DFT results

Q: What does LAK give for RbMoBr6 (space group #166) (remark: doubtful: it includes the strain energy of another functional's geometry)?
A: The ΔH_f is -1.13 eV per atom.

Q: What does WC give for Sc9In3N2 (space group #164) (remark: doubtful: it includes the strain energy of another functional's geometry)?
A: The ΔH_f is -1.03 eV per atom.

Task: estimate the DFT (PBEsol) result for Au7Ag2In2 (space group C2/m).
Answer: ΔH_f -0.07 eV per atom

Task: estimate the LAK result for Na2Pd3O4 (space group Immm) (remark: doubtful: it includes the strain energy of another functional's geometry).
Answer: ΔH_f -1.13 eV per atom

Q: What does DFT (r2SCAN) give for AgAlSe2 (space group R3m)?
A: The ΔH_f is -0.56 eV per atom.

Task: estimate the MACE-MPA-0 (machine-learned potential) result for VWFe2Co8 (space group P-4m2).
Answer: ΔH_f 0.04 eV per atom

Q: What does DFT (PBEsol) give for Co8Fe4GaSi3 (space group #221)?
A: The ΔH_f is -0.37 eV per atom.

Q: What does DFT-LDA give for Sc3Te4 (space group #12)?
A: The ΔH_f is -1.31 eV per atom.

Task: estimate the DFT (r2SCAN) result for WMoRuNi (space group #25).
Answer: ΔH_f 0.09 eV per atom

Q: What does hybrid DFT (HSE06) give for RbTlZn2P2 (space group P-3m1)?
A: The ΔH_f is -0.29 eV per atom.

Task: estimate the DFT-LDA result for SrMg2Ti2O7 (space group #1) (remark: doubtful: it includes the strain energy of another functional's geometry).
Answer: ΔH_f -3.49 eV per atom

Task: estimate the AM05 result for Sc2In (space group I4/mmm) (remark: doubtful: it includes the strain energy of another functional's geometry).
Answer: ΔH_f -0.34 eV per atom

Measurements on SnSb4Te7 (P-3m1) find a formation enthalpy of -202.4 kJ/mol (powder, 298 K, EMF of concentration cells).
Q: What does PET-MAD-S 1.6 (machine-learned potential) give for SnSb4Te7 (space group #164) (remark: doubtful: it includes the strain energy of another functional's geometry)?
A: The ΔH_f is -0.17 eV per atom.

Task: estimate the DFT (r2SCAN) result for V2PtNi3 (space group #123).
Answer: ΔH_f -0.14 eV per atom

Task: estimate the DFT (PBEsol) result for Cs2BaSn2Te4 (space group #12).
Answer: ΔH_f -0.90 eV per atom

Q: What does r2SCAN+rVV10 give for GeSb2S4 (space group #119)?
A: The ΔH_f is -0.21 eV per atom.

Task: estimate the DFT (r2SCAN) result for CoAl6 (space group #166) (FM) (remark: doubtful: it includes the strain energy of another functional's geometry).
Answer: ΔH_f -0.07 eV per atom

Task: estimate the DFT-LDA result for TiNbSe4 (space group #12) (remark: doubtful: it includes the strain energy of another functional's geometry).
Answer: ΔH_f -0.80 eV per atom

Task: estimate the DFT-LDA result for K2In2IBr5 (space group #1).
Answer: ΔH_f -1.43 eV per atom

Task: estimate the DFT (r2SCAN) result for SrCa4Ag5 (space group #123).
Answer: ΔH_f -0.27 eV per atom

Q: What does mBEEF give for WCu7 (space group Fm-3m)?
A: The ΔH_f is 0.35 eV per atom.

Task: estimate the DFT (PBEsol) result for Ta4Nb3 (space group #191).
Answer: ΔH_f 0.15 eV per atom

Q: What does DFT (PBEsol) give for NaAlSi (space group P4/nmm)?
A: The ΔH_f is -0.09 eV per atom.

Q: What does hybrid DFT (HSE06) give for BeHgZn2Se4 (space group #160) (remark: doubtful: it includes the strain energy of another functional's geometry)?
A: The ΔH_f is -0.68 eV per atom.

Q: What does DFT (r2SCAN) give for CsBaHgBi (space group #216)?
A: The ΔH_f is -0.68 eV per atom.

Task: estimate the DFT (PBEsol) result for SrCuSb2 (space group P4/nmm).
Answer: ΔH_f -0.53 eV per atom

In experiments on WSi2 (C11 tetragonal, I4/mmm), the formation enthalpy is -22 kcal/mol, or -0.318 eV/atom.
Task: estimate the RPA@r2SCAN result for tungsten disilicide (space group #63).
Answer: ΔH_f 0.02 eV per atom

Task: estimate the revTPSS result for InB4N2As3 (space group #160) (remark: doubtful: it includes the strain energy of another functional's geometry).
Answer: ΔH_f 0.16 eV per atom

Task: estimate the vdW-DF-cx result for SnZrSe2Te2 (space group #8) (remark: doubtful: it includes the strain energy of another functional's geometry).
Answer: ΔH_f -0.68 eV per atom

Q: What does hybrid DFT (HSE06) give for Hf4NbWSe6Te6 (space group #1) (remark: doubtful: it includes the strain energy of another functional's geometry)?
A: The ΔH_f is -0.92 eV per atom.

In experiments on GeSb2Te4 (phase not stated), the formation enthalpy is -92 kJ/mol.
Task: estimate the hybrid DFT (HSE06) result for GST124 (space group #119) (remark: doubtful: it includes the strain energy of another functional's geometry).
Answer: ΔH_f 0.01 eV per atom

Task: estimate the PET-OMat-S (machine-learned potential) result for Ni4FeGa5 (space group #123).
Answer: ΔH_f -0.30 eV per atom